First-principles data

## CoCu2Al2 (I4mm), (110) surface, 4.2 Å film
PBEsol+DMFT results
calculated Eg: 0.00 eV

## BaSe2S (P-421m)
HSE06 results
calculated Eg: 1.99 eV

## KNaAsH (P3m1)
HSE06 results
calculated Eg: 1.41 eV

## Zr₂Nb₂C₃ (R3̄m, #166)
HSE06 results
calculated Eg: 0.00 eV

## Ba₂SbSnP (P2₁/m, #11), (1 0 0) face, 14.7 Å film
LDA results
calculated Eg: 0.29 eV

## Zr₂ZnAl, thin film exposing the (100) face, about 11 Å thick ({110} on the underlying tetragonal axes)
HSE06 results
calculated Eg: 0.00 eV

## CoMg₃In (P4/mmm, #123)
HSE06 results
calculated Eg: 0.00 eV

## LaYMg6 (P4/mmm)
PBEsol results
calculated Eg: 0.00 eV

## LaCuRhGe₂ (I4̄m2, #119), (1 0 0) face, 4.2 Å film
HSE06 results
calculated Eg: 0.00 eV

## NbPtGe (P2₁/m, #11), (0 1 0) face, 3.9 Å film
HSE06 results
calculated Eg: 0.00 eV
lab value: bulk NbPtGe (Pnma): band gap = 0 eV (metallic, no gap)

## CdInSbSe (R3m, #160), (112̄0) face, 9.0 Å film
PBEsol results
calculated Eg: 1.09 eV

## V₂MoGe₆ (C222, #21), (0 0 1) face, 13.2 Å film
HSE06 results
calculated Eg: 0.00 eV